First-principles data

Formula	Space group	Case	Theory	Result	expt.
MgNa2SnS4	P-42m	-	GW (G₀W₀@r²SCAN)	calculated smallest direct gap 3.643 eV	-
LaRb2SbTe3S	Pm, no. 6	-	GW (G₀W₀@r²SCAN)	calculated smallest direct gap 2.453 eV	-
MgNa2H4	I4/mmm, no. 139	-	LDA	calculated smallest direct gap 3.684 eV	-
MoCs3O3F3	R3, no. 146	-	r²SCAN	calculated smallest direct gap 4.423 eV	-
Ga2ZnSe4	Fd-3m, no. 227	-3% strain applied along the [110] axis	HSE06	calculated smallest direct gap 1.449 eV; energy relative to the unstrained cell 5.461 meV/atom; uniaxial stress, positive in tension -2.671 GPa	unstrained Ga2ZnSe4 (defective stannite, I-42m): band gap = 2.44 eV (single crystal, 0 K, temperature-dependent optical absorption)
BaCa3S4	P4/mmm	on the lattice of BaSr3S4	HSE06	calculated smallest direct gap 3.353 eV	-
demicheleite-(Br) (BiSBr)	Pnma	+3.6% biaxial strain in the (010) plane	LDA	calculated smallest direct gap 1.891 eV	BiSBr (Pnma): smallest direct gap = 2.03 eV (film, photothermal deflection spectroscopy)
In2SeS	P-6m2, no. 187	(0001) plane strained biaxially by -1%	B3LYP	calculated smallest direct gap 1.801 eV	-
C4O2Se4	P21/c, no. 14	(010) plane strained biaxially by +0.75%	DD-RSH-CAM	calculated smallest direct gap 4.734 eV	-
BaSiO3	P212121	at 6 GPa	DD-r²SCANH	calculated smallest direct gap 8.640 eV	-
RhCsSe2	R-3m, no. 166	-	DD-r²SCANH	calculated smallest direct gap 1.704 eV	-
SnPb2O4	I4/mmm, no. 139	P = 12 GPa	HSE06	calculated smallest direct gap 3.013 eV	-
C7H5ClO2	P21, no. 4	-	HSE06+D3	calculated smallest direct gap 3.246 eV	-
Hg4PbCdSe2Te4	C2, no. 5	-	HSE06	calculated smallest direct gap 1.935 eV; hole mass (harmonic mean over directions) 1.358 m_e	-
GaIn3Se3S	R3m, no. 160	[11-20], [0001] shear strain component = +3.6%	HSE06+D3(BJ)	calculated smallest direct gap 1.278 eV	-
TlKCl4	I41/a, no. 88	(100) plane strained biaxially by +4.5%	HSE06	calculated smallest direct gap 3.809 eV; energy relative to the unstrained cell 4.621 meV/atom; mean in-plane stress, positive in tension 0.504 GPa	-